Simulation summary

formula & symmetry & system & theory & remark & volume [Å³ per atom] & measured \\
\hline
AgGeP3Si & P1, No. 1 & - & DFT-HSE06 & - & 20.1 & - \\
Pd2AuIn & P4/mmm & - & DFT-r2SCAN & - & 16.6 & - \\
Zr3S2Se4 & P3m1 & - & DFT (LDA) & - & 22.8 & - \\
AlBGa2Sb4 & R3m, No. 160 & - & PET-MAD-S 1.6 (machine-learned potential) & - & 26.2 & - \\
ordered Ga0.5Al0.5Sb & R3m, No. 160 & - & HSE12s & - & 29.1 & - \\
KLaRbS4Y & P2/m, No. 10 & - & r2SCAN+rVV10 & - & 28.1 & - \\
ordered Cd0.5Hg0.5Te & P-4m2, No. 115 & - & DFT (LDA) & - & 33.4 & - \\
Au5Cu4 intermetallic & I4/mmm, No. 139 & - & r2SCAN+rVV10+SOC & - & 14.6 & - \\
Nb2Ni3 & Immm & - & DFT-PBEsol & - & 13.1 & - \\
AgAl4 intermetallic & R-3m, No. 166 & - & DFT-PBEsol & - & 16.2 & - \\
OsP4Si4 & P1, No. 1 & - & DFT-PBEsol & - & 16.7 & - \\
beta-Pt2Si & - & - & DFT-PBEsol & - & 14.4 & Pt2Si (I4/mmm): volume = 15.49 Å³/atom (diffraction) \\
Ta2O5 & Pmmn & -3% biaxial strain in the (001) plane & DFT-r2SCAN & - & 13.3 & unstrained Ta2O5 (Pmmm): volume = 12.73 Å³/atom (diffraction) \\
Cs2NaWF6 (cesium sodium tungsten fluoride) & Fm-3m, No. 225 & - & r2SCAN+D3(BJ)+SOC & - & 16.9 & - \\
CaLaRhPt & Amm2 & - & DFT-PBEsol & doubtful: it relaxed to a cell whose proportions differ from the given one's by over 8% & 22.5 & - \\
B3 BeS & - & under biaxial strain of -1.5% in the (111) plane & DFT-PBEsol & - & 13.8 & - \\